Simulation summary

PBE+D3(BJ) gives ordered Mg0.5Hg0.5I2 (space group P-4m2) ((001)-plane biaxial strain: -1.5%) (remark: without LO-TO splitting) a highest phonon wavenumber at q = 0 (without LO–TO splitting) of 308 cm-1.
MACE-MPA-0 (machine-learned potential) predicts that HfMoTi2O8 (space group C2/m) (remark: without LO-TO splitting) has a highest phonon wavenumber at q = 0 (without LO–TO splitting) of 734 cm-1.
PW91 gives α-tungstia (space group P4/nmm) (uniaxial strain ε = +1.5% along [001]) (remark: without LO-TO splitting) a highest phonon wavenumber at q = 0 (without LO–TO splitting) of 1028 cm-1.
PBE gives hcp iridium (remark: without LO-TO splitting) a highest phonon wavenumber at q = 0 (without LO–TO splitting) of 195 cm-1.
rev-vdW-DF2 gives ordered W0.5Mo0.5S2 (space group P-6m2) (remark: without LO-TO splitting) a highest phonon wavenumber at q = 0 (without LO–TO splitting) of 460 cm-1.
PET-MAD-S 1.6 (machine-learned potential) gives chalcopyrite silver aluminium diselenide (space group I-42d) ((110)-plane biaxial strain: +3%) (remark: without LO-TO splitting) a highest phonon wavenumber at q = 0 (without LO–TO splitting) of 341 cm-1.
r²SCAN+D3(BJ) predicts that LaYAl2O6 (space group R32) (uniaxially strained by +3.6% along [11-20], zero transverse strain) (remark: without LO-TO splitting) has a highest phonon wavenumber at q = 0 (without LO–TO splitting) of 740 cm-1.
LDA gives Ga2Se2Te (space group R-3m) (remark: without LO-TO splitting) a highest phonon wavenumber at q = 0 (without LO–TO splitting) of 228 cm-1.
PET-MAD-S 1.6 (machine-learned potential) gives a two-dimensional crystal of TaWS4 (+3% in-plane biaxial strain) (remark: without LO-TO splitting) a highest phonon wavenumber at q = 0 (without LO–TO splitting) of 381 cm-1.
PET-OMAD-S (machine-learned potential) predicts that cubic K3Sb (space group Fm-3m) (remark: without LO-TO splitting) has a highest phonon wavenumber at q = 0 (without LO–TO splitting) of 114 cm-1.
PET-OMat-S (machine-learned potential) gives MgCuO2 (space group P3m1) (remark: without LO-TO splitting) a highest phonon wavenumber at q = 0 (without LO–TO splitting) of 553 cm-1.
In the lab, GeO2 (P42/mnm) shows a highest zone-centre phonon of 870 cm⁻¹ (rutile, single crystal, nonpolarized backscattering Raman). PBEsol predicts that tetragonal germanium(IV) oxide (remark: without LO-TO splitting) has a highest phonon wavenumber at q = 0 (without LO–TO splitting) of 817 cm-1.
PET-OMat-S (machine-learned potential) predicts that Hf2ZrMoN4 (space group P3m1) (remark: without LO-TO splitting) has a highest phonon wavenumber at q = 0 (without LO–TO splitting) of 468 cm-1.
SCC-DFTB (tight binding) predicts that hcp metallic silver (space group P63/mmc) ((0001)-plane biaxial strain: -0.75%) (remark: without LO-TO splitting) has a highest phonon wavenumber at q = 0 (without LO–TO splitting) of 108 cm-1.
Measurements on AlN (F-43m) find a highest zone-centre phonon of 646 cm⁻¹ (film, infrared spectroscopic ellipsometry). PBEsol predicts that 2H-aluminium nitride (uniaxial strain ε = +2% along [11-20]) (remark: without LO-TO splitting) has a highest phonon wavenumber at q = 0 (without LO–TO splitting) of 710 cm-1.
PBE+D3(BJ) gives In4P2AsSb (space group P-42m) (remark: without LO-TO splitting) a highest phonon wavenumber at q = 0 (without LO–TO splitting) of 293 cm-1.